Computed values

| Formula | Space group | Case | Functional | Remark | Bulk modulus [GPa] | measured |
|---|---|---|---|---|---|---|
| Mn-Ga-Al compound Mn₅Ga₂Al | No. 139 | - | rVV10 | not the ground state | 153 | - |
| indium gallium nitride In₃Ga₂N₅ | No. 119 | - | GGA-PBEsol | - | 153 | - |
| C₂₀H₂₈F₂O₄ | No. 14 | - | HSE06+D3(BJ) | - | 9 | - |
| magnesium zinc telluride Mg₄ZnTe₅ | No. 166 | - | PET-MAD-S 1.6 (machine-learned potential) | - | 47 | - |
| La-Au-Al compound LaAu₄Al₃ | No. 123 | fixed LaAu₄Ga₃ cell | HISS | - | 101 | - |
| CuAgCdSiSe2Te2 | P1 | - | PET-MAD-S 1.6 (machine-learned potential) | - | 51 | - |
| β-InSe | - | input structure in space group P63/mmc | rVV10 | - | 28 | InSe (3-layer polytype, R3m): bulk modulus = 24 GPa (single crystal, single-crystal X-ray diffraction under pressure) |
| Sn₂Cd₂Sb₃P | No. 5 | - | PET-MAD-S 1.6 (machine-learned potential) | - | 45 | - |
| HfTi2N2 | Immm | - | r²SCAN | - | 213 | - |
| Fe2Co5Zn | I4/mmm | - | MACE-MPA-0 (machine-learned potential) | - | 186 | - |
| cesium zinc iodide Cs₂ZnI₄ | No. 11 | - | GGA-PBEsol | - | 8 | - |
| copper silver selenide Cu₅AgSe | No. 123 | - | GGA-PBEsol | - | 123 | - |
| Co-Pt compound Co₃Pt | No. 139 | - | MACE-MPA-0 (machine-learned potential) | - | 221 | - |
| AlGa₃BSb₅ | No. 160 | - | PET-OMat-S (machine-learned potential) | - | 51 | - |
| Lu5FeAg4 | P4/mmm | - | MACE-MPA-0 (machine-learned potential) | - | 66 | - |
| Zn₈SeTe₇ | No. 25 | - | PET-OMat-S (machine-learned potential) | - | 44 | - |
| Hf-Au compound HfAu₈ | No. 139 | - | MACE-MPA-0 (machine-learned potential) | - | 132 | - |
| AlInPAs | No. 156 | - | LDA | - | 72 | - |
| Li-Pt-Al compound Li₂PtAl | No. 216 | - | PET-OMat-S (machine-learned potential) | - | 84 | - |
| K4HClBr2 | P2/m | - | GGA-PBEsol | - | 15 | - |
| Sr-Au-Al compound SrAu₃Al₂ | No. 191 | - | SevenNet-0 (machine-learned potential) | - | 87 | - |
| Sc3Sn | Pm-3m | - | vdW-DF2 | - | 61 | - |
| Ba-Ni-Ga compound BaNi₂Ga₅ | No. 71 | - | SevenNet-l3i5 (machine-learned potential) | - | 48 | - |
| Fe-Co-Pb compound Fe₁₄CoPb | No. 65 | - | PET-OMat-S (machine-learned potential) | - | 132 | - |
| ZrW2 | P63/mmc | on the lattice of TiW2 | SevenNet-0 (machine-learned potential) | - | 283 | - |
| Pb₃Ge₂Sn | No. 119 | - | r²SCAN | - | 40 | - |
| AlCu11 | C2/m | - | GGA-PBEsol | - | 163 | - |
| L12 PtNi₃ | No. 221 | - | GGA-PBEsol | - | 237 | - |
| Sr-La-Ni-Ag compound SrLa₂Ni₃Ag₃ | No. 189 | - | PET-OMat-S (machine-learned potential) | - | 60 | - |
| B₃AlP₄ | No. 38 | - | GGA-PBEsol | - | 133 | - |
| Al₃InP₃As | No. 156 | fixed GaAl₃P₃As cell | HSE | - | 103 | - |
| V-Ru compound V₁₀Ru | No. 12 | - | r²SCAN | - | 210 | - |